L10 NbIr: calculated and measured properties

Density: calculated: DFT (PBE) 14.76 g/cm³; DFT (PBEsol) 15.22 g/cm³; r2SCAN+rVV10 15.07 g/cm³; r2SCAN meta-GGA 14.94 g/cm³ | expt.: 15.2 g/cm³ (L1_0)
Volume: calculated: PET-OMAD-S (machine-learned potential) 15.56 Å³/atom; AM05 15.46 Å³/atom; PBE0 15.64 Å³/atom; revPBE 16.21 Å³/atom; DFT (PBE) 16.06 Å³/atom; r2SCAN meta-GGA 15.84 Å³/atom; B3LYP 16.25 Å³/atom; vdW-DF3-opt1 15.7 Å³/atom; DFT-LDA 15.29 Å³/atom; BLYP 16.76 Å³/atom; rVV10 16.51 Å³/atom; DFT (PBEsol) 15.55 Å³/atom; HSE06 hybrid DFT 15.63 Å³/atom; LAK 16.33 Å³/atom | expt.: 15.65 Å³/atom (diffraction); 15.66 Å³/atom (diffraction); 15.68 Å³/atom (diffraction)
Bulk modulus: calculated: DFT (PBEsol) 283 GPa; MACE-MPA-0 (machine-learned potential) 249.2 GPa; PBE0 291 GPa; r2SCANh 286 GPa; vdW-DF3-opt2 273 GPa; rev-vdW-DF2 271 GPa; DFT-LDA 297 GPa; r2SCAN0 300 GPa; HSE06 hybrid DFT 289 GPa; vdW-DF-cx 281 GPa; DFT (PBE) 260 GPa; PBE+D3 280 GPa; r2SCAN meta-GGA 276 GPa; RPBE 249 GPa | expt.: 301 GPa (CuAu type)
Lattice constant a: calculated: r2SCAN meta-GGA 2.861 Å; RPBE 2.886 Å; AM05 2.835 Å; rVV10 2.902 Å; PBE+D3 2.842 Å; HSE06 hybrid DFT 2.846 Å; r2SCAN+D4 2.855 Å; DFT-LDA 2.824 Å; OFR2 2.852 Å; B3LYP 2.885 Å; r2SCAN0 2.843 Å; DFT (PBE) 2.871 Å; DFT (PBEsol) 2.84 Å; PBE0 2.847 Å | expt.: 2.848 Å (diffraction)
Lattice constant c: calculated: DFT (PBEsol) 3.856 Å; HSE06+D3 3.815 Å; BEEF-vdW 3.899 Å; vdW-DF-cx 3.862 Å; r2SCAN+D4 3.858 Å; DFT (PBE) 3.891 Å; r2SCAN meta-GGA 3.871 Å; DFT-LDA 3.836 Å; vdW-DF2 3.979 Å; HSE06 hybrid DFT 3.859 Å; PBE0 3.86 Å; MS2 3.857 Å; B3LYP 3.906 Å; rVV10 3.919 Å | expt.: 3.863 Å (diffraction); 3.861 Å (diffraction); 3.859 Å (diffraction)
Young's modulus: calculated: revTPSS 314 GPa; revPBE 274 GPa; DFT-LDA 316.4 GPa; r2SCAN+D3 304 GPa; vdW-DF3-opt2 293 GPa; PBE0 295 GPa; r2SCAN meta-GGA 290 GPa; DFT (PBEsol) 307.7 GPa; DFT (PBE) 282 GPa; HSE06 hybrid DFT 300 GPa; OFR2 292 GPa; r2SCAN+rVV10 300 GPa; LAK 261 GPa; PBE+D3 311 GPa | expt.: 268 GPa (L1_0)